First-principles data

| formula | space group | case | measured | theory | remark | volume [Å^3/atom] |
|---|---|---|---|---|---|---|
| Pb$_{3}$Ge$_{2}$Sn | P3m1, No. 156 | - | - | revPBE+SOC | - | 36.8 |
| SiGe | Pmma, No. 51 | under 1.5 GPa pressure | - | GFN1-xTB (tight binding) | - | 22.7 |
| YMn₃Hf₃Ge₆ | No. 183 | - | - | PET-OMat-S (machine-learned potential) | - | 17.8 |
| rock-salt stannous telluride | Fm$\bar{3}$m, No. 225 | - | volume = 31.11 Å³/atom (diffraction) | PBEsol+SOC | - | 31.1 |
| AgAl | P3m1, No. 156 | - | AgAl (R-3m): volume = 17.18 Å³/atom (diffraction) | PBEsol | - | 16.3 |
| Sr$_{2}$ScTaO$_{6}$ | P4/mmm, No. 123 | - | - | PET-OMat-S+D3(BJ) (machine-learned potential) | - | 13.4 |
| Na2MgCd | P63/mmc | - | - | LDA | - | 25.8 |
| Cu4PtNi2Al | R-3m | at 12 GPa | - | MACE-MPA-0 (machine-learned potential) | - | 11.6 |
| Tb$_{2}$CrSi$_{3}$ | P6$_{3}$/mmc, No. 194 | - | - | PBE | - | 19.3 |
| SrHfB₄C₄ | No. 83 | - | - | PBEsol | - | 9.8 |
| SiSn | Cm, No. 8 | - | - | PET-OMAD-S (machine-learned potential) | - | 26.5 |
| Hf$_{2}$TiMoN$_{4}$ | P4mm, No. 99 | under 3 GPa pressure | - | PBE | - | 10.8 |
| magnesium monoxide (MgO) | - | - | volume = 9.35 Å³/atom (300 K, diffraction) | PBEsol | - | 9.4 |
| Ba$_{2}$CuS$_{3}$ | P$\bar{6}$, No. 174 | under 6 GPa pressure | - | CHGNet 0.3.0 (machine-learned potential) | - | 30.3 |
| NiAlF5 | C2/m | -1.6% biaxial strain in the (001) plane | - | PBEsol | - | 11.0 |
| BaTaO$_{3}$ | Pm$\bar{3}$m, No. 221 | - | - | r2SCAN+rVV10 | - | 13.6 |
| TiAl$_{2}$ | Cmmm, No. 65 | - | volume = 16.09 Å³/atom (diffraction) | LDA | - | 15.1 |
| gallium monoarsenide (GaAs) | - | ε$_{biax}$ = +0.75% in the (001) plane | unstrained GaAs (F-43m): volume = 22.59 Å³/atom (diffraction) | GFN1-xTB (tight binding) | - | 24.3 |
| Ni$_{2}$Cu$_{3}$ | C2/m, No. 12 | ε$_{biax}$ = -2% in the (001) plane | - | EAM (force field) | - | 11.4 |
| MgSnO2 | P4mm | - | - | PBE+D3(BJ) | - | 17.1 |
| AlGe$_{2}$TaO$_{6}$ | Fm$\bar{3}$m, No. 225 | under 4 GPa pressure | - | LDA | - | 10.7 |
| zirconium trisulphide (ZrS$_{3}$) | P2$_{1}$/m, No. 11 | ε$_{biax}$ = -1% in the (001) plane | - | GFN1-xTB (tight binding) | doubtful: it relaxed to a cell whose proportions differ from the given one's by over 8% | 18.7 |
| Hf$_{2}$Zr$_{2}$NbC$_{3}$N$_{2}$ | Imm2, No. 44 | ε$_{biax}$ = -4.5% in the (100) plane | - | PET-OMat-S (machine-learned potential) | - | 11.4 |
| TaNbAl6 | C2/m | C2/m order with 50% unlike pairs | - | MACE-MPA-0 (machine-learned potential) | - | 15.3 |